First-principles data

intermetallic NbRuSn in F-43m by isotropic Eliashberg theory in r²SCAN => isotropic Migdal–Eliashberg critical temperature 17.1 K
strontium rhodium boride Sr$_2$Rh$_5$B$_4$ in Fmmm, spin-orbit: if heavy by isotropic Eliashberg theory in r²SCAN => isotropic Migdal–Eliashberg critical temperature 6.1 K
As$_3$Se$_2$ in R-3m by isotropic Eliashberg theory in r²SCAN (remark: relaxed again to a c axis 11% longer than its try's) => isotropic Migdal–Eliashberg critical temperature 0.7 K
hafnium titanium niobium nitride Hf$_3$Ti$_2$NbN$_6$ in Cm by isotropic Eliashberg theory in r²SCAN => isotropic Migdal–Eliashberg critical temperature 11.1 K
zirconium nitride Zr$_{11}$N$_{12}$ in P-3m1, spin-orbit: if heavy by isotropic Eliashberg theory in r²SCAN => isotropic Migdal–Eliashberg critical temperature 9.1 K
intermetallic Ta$_8$W in I4/mmm, spin-orbit: if heavy by Eliashberg theory (on r²SCAN's linear response, with PBEsol's spin-orbit correction) => isotropic Migdal–Eliashberg critical temperature 5.3 K, anisotropic Eliashberg T$_c$ (r2SCAN, with any spin-orbit correction) 5.6 K, electron-phonon interaction constant λ 0.79, logarithmic moment ω$_{log}$ of the Eliashberg spectral function at the r2SCAN level, after any spin-orbit correction 13.0 meV, Sommerfeld coefficient γ (r2SCAN, SOC-corrected where applicable) 41.58 mJ/(mol K²), clean-limit London penetration depth (r2SCAN, with any spin-orbit correction) 40 nm
Al$_3$Ba$_3$Ge$_2$Si in P-62m, spin-orbit: if heavy by isotropic Eliashberg theory in r²SCAN => isotropic Migdal–Eliashberg critical temperature 8.7 K
strontium calcium aluminum silicide SrCa$_3$Al$_2$Si$_6$ in P-3m1 by isotropic Eliashberg theory in r²SCAN => isotropic Migdal–Eliashberg critical temperature 3.3 K
intermetallic WMo$_2$Tc in Fm-3m, spin-orbit: if heavy by Eliashberg theory (on r²SCAN's linear response, with PBEsol's spin-orbit correction) => isotropic Migdal–Eliashberg critical temperature 18.9 K, anisotropic Eliashberg T$_c$ (r2SCAN, with any spin-orbit correction) 20.0 K, electron-phonon interaction constant λ 1.28, logarithmic moment ω$_{log}$ of the Eliashberg spectral function at the r2SCAN level, after any spin-orbit correction 18.1 meV, Sommerfeld coefficient γ (r2SCAN, SOC-corrected where applicable) 21.80 mJ/(mol K²), clean-limit London penetration depth (r2SCAN, with any spin-orbit correction) 37 nm
InSnTe2 in R-3m, spin-orbit: if heavy by Eliashberg theory (on r²SCAN's linear response, with PBEsol's spin-orbit correction) => isotropic Migdal–Eliashberg critical temperature 5.2 K, anisotropic Eliashberg T$_c$ (r2SCAN, with any spin-orbit correction) 5.2 K, electron-phonon interaction constant λ 1.01, logarithmic moment ω$_{log}$ of the Eliashberg spectral function at the r2SCAN level, after any spin-orbit correction 7.4 meV, Sommerfeld coefficient γ (r2SCAN, SOC-corrected where applicable) 7.90 mJ/(mol K²), clean-limit London penetration depth (r2SCAN, with any spin-orbit correction) 61 nm [experiment: Sn0.5In0.5Te (alloy, Fm-3m): electron–phonon coupling constant = 0.7542 (doped, by McMillan's formula, McMillan formula from Tc and calorimetric Debye temperature)]
Zr2TaNb6Pb in P4/mmm by isotropic Eliashberg theory in r²SCAN => isotropic Migdal–Eliashberg critical temperature 12.1 K
Sc4O3N in R-3m by isotropic Eliashberg theory in r²SCAN => isotropic Migdal–Eliashberg critical temperature 7.9 K
intermetallic Nd$_7$Th in Fm-3m by isotropic Eliashberg theory in r²SCAN => isotropic Migdal–Eliashberg critical temperature 6.2 K
strontium calcium aluminum silicide SrCa$_3$Al$_3$Si$_5$ in Pmm2 by isotropic Eliashberg theory in r²SCAN => isotropic Migdal–Eliashberg critical temperature 4.6 K
zirconium niobium carbide ZrNb$_2$C$_3$ in C2/m by isotropic Eliashberg theory in r²SCAN => isotropic Migdal–Eliashberg critical temperature 8.4 K
B1 SSc, spin-orbit: if heavy by isotropic Eliashberg theory in r²SCAN => isotropic Migdal–Eliashberg critical temperature 8.5 K [experiment: superconducting temperature = 4.8 K (by specific heat, on a polycrystal)]